When VBr3 (space group C2/m) is calculated with r²SCAN+U, the volume per atom is 30 Å³/atom.
We ran DFT-HSE06 on Na4SnO4 (space group #215) and found that its calculated direct band gap is 3.55 eV.
When ordered W0.5Mo0.5O3 (space group #146) is calculated with DFT-HSE06, the calculated E_gap is 3.6 eV.
We ran DFT-r2SCAN on NaFe2PN4 (space group #31) and found that its E_f is -0.4 eV atom⁻¹.
We ran DFT-PBE on Ta2VC2 (space group #166) and found that its volume per atom is 12 Å³/atom.
We ran DFT-r2SCAN on EuYBrF4 (space group #129) (remark: the magnetic order is undecided) and found that its max. atomic moment is 6.77 μ_B, its magnetization is 0.63 T and its E(lowest non-FM order) − E(FM) is 0.0 meV per magnetic atom.
We ran r²SCAN+rVV10 on Be4OF6 (space group #186) and found that its volume per atom is 10 Å³/atom.
When Lu2WO6 (space group P312) is calculated with DFT-r2SCAN, the volume per atom is 13 Å³/atom. Experimentally, Lu2WO6 (P2/c) has a volume of 11.96 Å³/atom (300 K, diffraction).
When Mn3As (space group #63) is calculated with DFT-r2SCAN, the volume per atom is 14 Å³/atom.
When BeAlB (space group #216) is calculated with r²SCAN+rVV10, the volume per atom is 10 Å³/atom.
We ran DFT-PBE on Na5Hg2 (space group #72) and found that its magnetic moment per atom is 0.0 μB/atom.
We ran DFT-PBE on cubic GaMo4S8 and found that its E_f is -0.8 eV atom⁻¹.
We ran DFT-PBE on Li8Ga3 (space group #166) and found that its volume per atom is 16 Å³/atom.
When β-CrO(OH) (space group #31) is calculated with DFT-HSE06, the calculated direct band gap is 4.57 eV and the theoretical density is 4.54 g/cm^3. When CrO(OH) (bracewellite, Pnma) is measured, the density is 4.47 g/cm³ (single crystal).
When RbYP2O6 (space group #163) is calculated with DFT-HSE06, the calculated E_gap is 6.4 eV.
When SnTc2O6 (space group #12) is calculated with r²SCAN linear response, mean field, the Néel temperature in the mean-field approximation (linear response) is 1331 K.
When CoTcCl6 (space group #148) is calculated with r²SCAN+U, the theoretical density is 3.54 g/cm^3.
We ran r²SCAN+U on MgMnAl2O6 (space group #146) and found that its bulk modulus is 225 GPa.
We ran r²SCAN0 on K3AcBr6 (space group #148) and found that its calculated direct band gap is 6.95 eV, its theoretical density is 3.15 g/cm^3 and its E_hull (compound itself excluded from the hull) is 49 meV per atom.
When Li2Fe3Ni9P7 (space group #174) is calculated with DFT-r2SCAN, the E_f is -0.6 eV atom⁻¹.
When Gd2LuH3S3 (space group #187) is calculated with DFT-r2SCAN, the theoretical density is 7.17 g/cm^3, the E_hull (compound itself excluded from the hull) is 18 meV per atom and the cohesive energy per atom is 4.85 eV atom⁻¹.
We ran r²SCAN+U on Cs2NaTiF6 (space group C2/m) (remark: the magnetic order is undecided) and found that its max. atomic moment is 0.72 μ_B, its magnetization is 0.07 T and its E(lowest non-FM order) − E(FM) is 0.0 meV per magnetic atom.
When CsVH3 (space group #40) is calculated with r²SCAN+rVV10, the E_f is -0.1 eV atom⁻¹.
We ran DFT-HSE06 on Li2AuBr3 (space group #21) and found that its magnetic moment per atom is 0.0 μB/atom.